crystal & space group & system & experiment & functional & remark & result \\
\hline
6R-tantalum disulphide & #160 & two-dimensional crystal, 1 monolayer & TaS2 (P63/mmc): work function = 5.6 eV & PBE+D3(BJ) & - & E$_{vac}$ − E$_{F}$ 5.04 eV \\
rhombohedral InSbSe$_{3}$ & #160 & two-dimensional crystal, 1 monolayer & - & PBE+D3(BJ) & - & enthalpy of formation -0.32 eV per atom \\
trigonal SnSi$_{5}$C$_{6}$ & #156 & - & - & GFN1-xTB (tight binding) & - & shear modulus (VRH average) 123.8 GPa; polycrystalline Young's modulus (Hill) 308.1 GPa; single-crystal elastic constant C11 396.1 GPa; single-crystal elastic constant C12 127.3 GPa \\
tetragonal Ba$_{3}$Hf$_{2}$SnO$_{9}$ & #123 & - & - & HSE06@PBE & - & calculated widest gap in the density of states around E$_{F}$ 4.438 eV; calculated occupied-unoccupied gap 4.438 eV \\
Sr2PH & P3m1 & (11-20) surface, 6.6 Å film & - & GGA-PBE & doubtful: it includes the strain energy of another functional's geometry & surface energy per unit area 0.59 J/m^2 \\
orthorhombic SnSiO$_{4}$ & #20 & - & - & SevenNet-l3i5 (machine-learned potential) & - & enthalpy of formation -2.04 eV per atom \\
InGaO3 & R32 & - & InGaO3 (β-Ga2O3 type, C2/m): band gap = 3.3 eV (approximate) & HSE & - & calculated band-gap energy 3.02 eV \\
rhombohedral ScGaN$_{2}$ & #166 & Al$_{Ga}$ defect, +1% biaxial strain in the (0001) plane (cubic {111}), 1 in 7 substituted & - & GGA-PBE & - & substitution energy E$_{sub}$ -2.13 eV \\